Computed values

compound & symmetry & case & functional & remark & highest zone-center phonon [cm⁻¹] & expt. \\
\hline
Hf2Pd & I4/mmm & +1% isotropic strain within the (001) plane & r2SCAN meta-GGA & without LO-TO splitting & 174 & - \\
rock-salt BaS & Fm-3m & +2.4% biaxial strain in the (001) plane, other dimensions held & GGA-PBEsol & without LO-TO splitting & 153 & unstrained BaS (Fm-3m): highest zone-centre phonon = 150 cm⁻¹ (infrared reflection TO mode) \\